Computed values

Ba₂MnTeO₆ in Fm3̄m, -0.75% (001) biaxial strain / HSE06 (remark: not the ground state) / maximum spin magnetic moment on a single atom: 4.417 μ_B / total energy per atom referenced to zero strain: 0.971 meV atom⁻¹ / mean in-plane stress (negative in compression): -1.515 GPa [expt.: unstrained Ba2MnTeO6 (Fm-3m): ordered moment 4.34 μB (for Mn, 2.1 K, neutron powder diffraction)]
InGaAsBi in P4̄m2 / LAK (remark: doubtful: it includes the strain energy of another functional's geometry) / formation enthalpy: -0.19 eV/atom
PbGe₆Si in P3m1 / HSE06 / N(E) within ~0.2 eV of EF: 0.075 states/eV per atom
Ti₄Cr in I4/m / CHGNet 0.3.0 (machine-learned potential) / wavenumber of the lowest-lying optical phonon at the Brillouin zone centre (negative if imaginary): 94.57 cm^-1
VNi5 in P-1 / PBEsol / calculated E_gap: 0.00 eV
In₄GaN₅ in Immm / r2SCAN / directionally averaged hole effective mass (harmonic mean): 0.575 mₑ
diamond-cubic Ge in Fd-3m / r2SCAN / direction-averaged lattice contribution to the thermal conductivity at room temperature: 61.45 W m⁻¹ K⁻¹ / orientation-averaged phonon thermal conductivity at room temperature for isotopically pure material: 69.69 W m⁻¹ K⁻¹ [expt.: thermal conductivity 60 W/(m K) (bulk)]
BaAu3Ga2 in P6/mmm / PBEsol / mean atomic volume: 21.1 Å³/atom
Se₅S₃ in P1, under 4 GPa / HSE06+D3 / calculated E_gap: 1.88 eV
Y2RuZn2 in I4/mmm / PET-OMat-S (machine-learned potential) / wavenumber of the lowest-lying optical phonon at the Brillouin zone centre (negative if imaginary): 75.64 cm^-1
ZrTi₂Pt₃Si₃ in P3m1, +1% (0001) biaxial strain / PBEsol (remark: without LO-TO splitting) / highest optical phonon frequency at Γ: 333 cm^-1
Na4LiI5 in Immm / PBEsol / directionally averaged hole effective mass (harmonic mean): 0.738 mₑ / Hill-averaged shear modulus GH: 9.89 GPa / E_Hill: 25.05 GPa / VRH Poisson's ratio: 0.267 / vL (polycrystal): 2.833 km s⁻¹